Simulation summary

formula  symmetry  system  functional  result  lab value
MgZn$_{2}$Se$_{3}$  P3m1  -  PET-OMat-S (machine-learned potential)  lowest optical phonon at the zone centre (negative if imaginary) 46.59 cm⁻¹; mean lattice thermal conductivity at 300 K 11.29 W/(m K); lattice thermal conductivity across the c axis at 300 K 11.75 W/(m K); lattice thermal conductivity along the c axis at 300 K 10.39 W/(m K); mean lattice thermal conductivity at 300 K with a single isotope of each element 11.85 W/(m K)  MgZn2Se3 (alloy, P63mc): thermal conductivity 2.287 W/(m K) (295 K, photopyroelectric calorimetry)
YFI$_{2}$  P6$_{3}$/mmc  ε$_{biax}$ = -1.5% in the (11$\bar{2}$0) plane  MS-B86bl  calculated smallest direct gap 2.877 eV  -